## FeCr2O4 (Fd-3m)
DFT (LDA) results
net moment: 0.14 μB/atom
experiment: saturation moment per atom 0.11 μB (spinel)

## NaIn(TeO3)2 (Pbca, no. 61)
revPBE results
energy of formation: -1.18 eV/atom

## CuAs2O4 (P42/mbc)
RPBE results
remark: it relaxed far from the starting structure
lattice constant a: 10.594 Å
lattice constant c: 5.717 Å
experiment: a = 8.57 Å (trippkeite, X-ray powder diffraction)

## Ba2In2Se5 (Pbca, no. 61)
B3LYP results
volume: 33.8 Å³/atom
experiment: volume 30.57 Å³/atom (diffraction)

## rhombohedral tetraboron carbide
RPBE results
remark: of the electrons alone, at long wavelengths
refractive index: 2.88
birefringence: 0.304
experiment: refractive index 3.231 (trigonal, at 589 nm)

## HfAu2 (I4/mmm)
vdW-DF-cx results
lattice constant a: 3.525 Å
lattice constant c: 8.685 Å
experiment: a = 3.527, c = 8.663 Å (MoSi2 type)

## zinc-blende GaP (F-43m)
PBE0 results
volume: 20.4 Å³/atom
experiment: volume 20.24 Å³/atom (diffraction)

## BaZnP2O7 (P-1)
RPBE results
calculated least direct gap: 4.42 eV

## C15 GdAl2
AM05 results
energy of formation: -0.54 eV/atom

## CoB (cobalt monoboride) (Pnma, no. 62)
rev-vdW-DF2 results
volume: 7.7 Å³/atom
experiment: volume 7.86 Å³/atom (diffraction)

## Sr2ZnSn2OS6 (P-421m, no. 113), at the r2SCAN geometry
evGW0 results
calculated band gap: 4.01 eV
experiment: band gap 3.52 eV (tetragonal)

## monoclinic nickel diphosphide (C2/c, no. 15), at the r2SCAN geometry
LAK results
calculated least direct gap: 0.69 eV
experiment: band gap 0.73 eV (optical absorption edge at room temperature)

## TlAgSe2 (P-31m, no. 162)
revTPSS results
energy of formation: 0.12 eV/atom

## B2 YCu
vdW-DF2 results
energy of formation: -0.37 eV/atom
experiment: formation enthalpy -39 kJ/mol

## M'-yttrium orthotantalate (P2/c, no. 13)
SCAN results
volume: 12.2 Å³/atom
experiment: volume 12.21 Å³/atom (diffraction)

## Sc2Co (I4/mcm, no. 140)
optB88-vdW results
spin moment of Sc: 0.00 μB
spin moment of Co: 0.00 μB

## Zn2P2S6 (C2/m)
HSE06+D3 results
calculated least direct gap: 3.52 eV

## α-lithium zinc orthophosphate
PBE+D3 results
energy of formation: -2.16 eV/atom

## MAX-phase Ti2GeC
RPBE results
volume: 13.7 Å³/atom

## BaPd(IO3)4 (P1, no. 1), at the r2SCAN geometry
HLE17 results
calculated band gap: 2.14 eV
experiment: band gap 1.97 eV (UV-vis diffuse reflectance)

## pyrochlore yttrium dititanate (Fd-3m, no. 227)
LAK results
isotropic shear modulus: 109 GPa
isotropic Young's modulus: 276 GPa
isotropic Poisson's ratio: 0.269
elastic constant C11: 357 GPa
elastic constant C12: 120 GPa
elastic constant C13: 120 GPa
experiment: C11 329.5 GPa (single crystal, resonant ultrasound spectroscopy)

## TaCl4 (tantalum(IV) chloride) (C2/m, no. 12)
HSE06+D3 results
calculated band gap: 2.12 eV

## α-hexaboron monoxide
r2SCAN+D4 results
lattice constant a: 5.362 Å
lattice constant c: 12.244 Å
experiment: a = 5.367, c = 12.325 Å

## wolframite-type manganese(II) molybdate (P2/c, no. 13)
B3LYP results
energy of formation: -2.17 eV/atom
experiment: MnMoO4 (C2/m): formation enthalpy -2.058 eV/atom (298 K, solution calorimetry)

## CsTmCdTe3 (Cmcm)
MS2 results
volume: 37.0 Å³/atom
experiment: volume 36.54 Å³/atom (293 K, diffraction)

## PrNi5 (P6/mmm, no. 191)
DFT-PBE results
volume: 14.3 Å³/atom
experiment: volume 14.17 Å³/atom (diffraction)

## chiolite (Na5Al3F14)
r2SCAN+rVV10 results
energy of formation: -3.55 eV/atom
experiment: formation enthalpy -7580 kJ/mol (298 K, thermochemical tables)

## NiO (Fm-3m)
B3LYP results
elastic constant C33: 345 GPa
elastic constant C44: 94.1 GPa
elastic constant C66: 94.1 GPa
experiment: C44 105 GPa (298 K, ultrasonic)

## BeAl6O10 (beryllium hexaaluminate) (P21/c, no. 14)
HSEsol results
energy of formation: -3.22 eV/atom
experiment: BeAl6O10 (phase not stated): formation enthalpy -1342.6 kcal/mol (298 K)

## T′-phase neodymium copper oxide
r2SCAN+D3 results
remark: the highest polar mode's
TO phonon at Γ: 517 cm⁻¹

## monoclinic lanthanum dititanate, at the r2SCAN geometry
CAM-B3LYP results
calculated least direct gap: 7.63 eV
experiment: band gap 4.05 eV (layered perovskite, powder, UV-Vis diffuse reflectance)

## huebnerite manganese tungsten oxide
RPBE results
remark: without LO-TO splitting
top optical phonon: 799 cm-1
experiment: highest zone-centre phonon 885 cm⁻¹ (wolframite, highest Raman-active mode (Ag); infrared modes not listed, Raman spectroscopy)